formula & symmetry & system & theory & remark & result & expt. \\
\hline
LaAg₃Si₂ & P6/mmm & - & PBEsol & - & formation energy per atom -0.19 eV atom⁻¹ & - \\
Ru₄SiGe₃ & Pm & at p = 6 GPa & PBE & - & density of states within about 0.2 eV of the Fermi energy 0.748 states/eV per atom & - \\
In₂GaAlO₆ & R3 & +2% (0001) biaxial strain & SevenNet-0 (machine-learned potential) & - & E_strain 9.404 meV/atom; average in-plane stress (σxx + σyy)/2 (tensile > 0) 6.594 GPa & - \\
CaY₂CrO₆ & R-3 & - & PBEsol & - & total magnetic moment per atom 0.20 μB per atom & - \\
forsterite (Mg2SiO4) & Pnma & - & r2SCAN & - & cell parameter a 10.16 Å; unit-cell edge length b 5.962 Å; lattice parameter c 4.748 Å; ρ 3.249 g/cc; mean nearest-neighbour distance 1.754 Å; shortest Mg–X distance (X in the first shell) 2.042 Å & a = 10.208, b = 5.985, c = 4.753 Å (295 K, diffraction, on the paper's own axes), density 3.22 g/cm³ (forsterite, theoretical density) \\
Ba₂ZrTiO₆ & Amm2 & applied [010]–[100] shear of +2.25% & LDA & doubtful & directional harmonic mean hole mass ⟨1/mh*⟩⁻¹ 1.183 m₀ & - \\
HfSeTe & - & two-dimensional crystal, isotropic in-plane strain of +1.2% & PET-OMat-S (machine-learned potential) & - & E_strain 2.352 meV/atom; mean normal membrane stress (tension positive) 0.715 N/m & - \\
1T-hafnium disulfide & - & +2% axial strain in the [11-20] direction & LDA & - & E_strain 3.208 meV/atom; applied uniaxial stress (σ > 0 for tension) 2.767 GPa & - \\
Sn₄SSe₇ & Pm & - & PBE+D3(BJ) & - & density of states within about 0.4 eV of the Fermi energy 0.228 states/eV per atom & - \\
Pd₄GeSi & C2/m & - & PBEsol & - & volume 15.6 Å³ per atom & - \\
WSe3 & P-421m & - & r2SCAN & - & volume 39.2 Å³ per atom & - \\
molybdenum sulfide selenide (MoSeS) & P-3m1 & -0.5% axial strain in the [11-20] direction & r²SCAN+D3(BJ) & - & E_strain 0.340 meV/atom; applied uniaxial stress (σ > 0 for tension) -1.000 GPa & - \\
YSc₂In₂N₅ & C2/m & - & PBE0+D3(BJ)-ATM & - & calculated bandgap 3.26 eV & - \\
MoReS4 & Pmma & -1.5% uniaxial strain along [010] & PBE & - & density of states within about 0.4 eV of the Fermi energy 0.390 states/eV per atom & - \\
NaCl-type zinc sulphide & - & - & WC & doubtful: it includes the strain energy of another functional's geometry & E − E(R3m, form 1) 270.2 meV/atom & - \\
cubic LAO & - & - & PBEsol & - & ρ 6.622 g/cc; mean nearest-neighbour distance 2.042 Å; cell parameter a 3.771 Å; min. NN distance for Al 1.886 Å & a = 3.78 Å (perovskite); LaAlO3 (pseudocubic perovskite, R-3c): density 6.51 g/cm³ (single crystal, 298 K) \\
B₂AlP₃ & Imm2 & - & SevenNet-l3i5 (machine-learned potential) & - & Debye temperature ΘD from the average sound velocity 692.1 K & - \\
Hf₃ReS₄Se₄ & P3m1 & at p = 4 GPa & PBE+D3(BJ) & - & total magnetic moment per atom 0.00 μB per atom & - \\
Hf₄S₅TeSe₂ & Cm & - & PET-OMat-S (machine-learned potential) & - & bulk modulus K 42 GPa & - \\
rock-salt SnTe & Fm-3m & - & PBEsol & - & ρ 6.575 g/cc; mean nearest-neighbour distance 3.145 Å; cell parameter a 6.290 Å; mean distance between the tellurium site and the 6 closest atoms 3.145 Å & density 6.445 g/cm³ (cubic, 298 K), a = 6.28 Å (cubic) \\
In3PAs2 & Pmm2 & +1% biaxial strain in the (001) plane & MACE-MPA-0 (machine-learned potential) & - & volume 28.8 Å³ per atom & - \\
Pb₃HfNb₂O₉ & Cmmm & +2.4% (001) biaxial strain & r2SCAN & - & distance from hafnium to the furthest atom in its first coordination sphere 2.115 Å; out-of-plane strain ε⊥ for the (001) orientation -1.411 % & - \\
AlB₂N₃ & Cmc2₁ & -1.6% (010) biaxial strain & TPSS & - & calculated Eg (direct) 4.384 eV & - \\
Li₄CaMgSi₂ & R3m & +2% (0001) biaxial strain & PET-OMat-S (machine-learned potential) & doubtful: it relaxed to a cell whose proportions differ from the given one's by over 8% & E_strain 3.536 meV/atom; average in-plane stress (σxx + σyy)/2 (tensile > 0) 1.438 GPa & - \\